ordered Sc$_{0.75}$In$_{0.25}$N in Pmmm, under biaxial strain of +1.2% in the (010) plane by r2SCAN → lowest optical phonon at the zone centre (negative if imaginary) 119.7 cm⁻¹
Hf$_{3}$N$_{4}$ in C2/m, under biaxial strain of -2.25% in the (001) plane by r2SCAN (remark: doubtful) → mean electronic relative permittivity 8.761, long-wavelength refractive index (mean over directions) 2.960
ClPSr$_{2}$ in R$\bar{3}$m, using the Ba$_{2}$PCl cell parameters by PBEsol → mean electron effective mass 0.28 electron masses
C in R$\bar{3}$m, +1.2% shear, axes [1$\bar{1}$00] and [0001] by GFN1-xTB (tight binding) → energy relative to the unstrained cell -0.005 meV/atom, shear stress -0.007 GPa
fluorite-type Cl$_{2}$Sr, uniaxial [110] strain of -2.4% by HSE06+D3 → computed band gap 6.7 eV [expt.: unstrained Cl2Sr (Fm-3m): band gap = 7.5 eV (Cl K and L2)]
Cu$_{3}$Pt in C2/m, using the PtAu$_{3}$ cell parameters by r2SCAN → mean distance to the nearest neighbour 2.701 Å, mean distance from the Cu site to its 12 nearest neighbours 2.903 Å
MgRu$_{2}$Ti in P4/mmm, using the MgVRu$_{2}$ cell parameters by r2SCAN → density of states within about 0.2 eV of the Fermi level 0.864 states/eV per atom, mean Fermi velocity 4.222 10⁵ m/s, Drude plasma energy (mean over directions) 6.380 eV, Drude plasma energy (in the basal plane) 6.493 eV, Drude plasma energy (along c) 6.148 eV, resistivity times mean free path, ρλ (mean over directions) 6.898 10⁻¹⁶ Ω m²
Au2AsPS8 in C2 by PBEsol → elastic Debye temperature 186.8 K
Cu$_{2}$HgSSe$_{3}$Ti in Cm by PBEsol (remark: without LO-TO splitting) → highest zone-center phonon frequency 393 cm⁻¹
KAuS2 in Pmmm by r2SCAN → mean electron effective mass 0.36 electron masses
Al$_{2}$La$_{2}$S in R$\bar{3}$m by PET-MAD-S 1.6 (machine-learned potential) (remark: without LO-TO splitting) → highest zone-center phonon frequency 380 cm⁻¹
Cd$_{2}$O$_{8}$Zr$_{3}$ in C2/m by HSE06 (remark: doubtful) → hole mass (harmonic mean over directions) 1.747 m_e
BeCa$_{3}$N$_{2}$O in P4/mmm by r2SCAN → volume 14 Å³ per atom
AgPtTi$_{2}$ in P4/mmm by PBEsol → density 10.67 g/cm³, mean distance to the nearest neighbour 2.793 Å, lattice constant a 3.949 Å, lattice constant c 3.979 Å, mean distance from the Ag site to its 12 nearest neighbours 2.800 Å
Zr3SeS5 in R3 by DD-RSH-CAM → computed smallest direct gap 2.294 eV
HfGe2 in Cmcm, +1.5% biaxial strain in the (001) plane, other dimensions held by HSE06 → density of states within about 0.2 eV of the Fermi level 0.252 states/eV per atom, energy relative to the unstrained cell 6.444 meV/atom, mean in-plane stress, positive in tension 3.813 GPa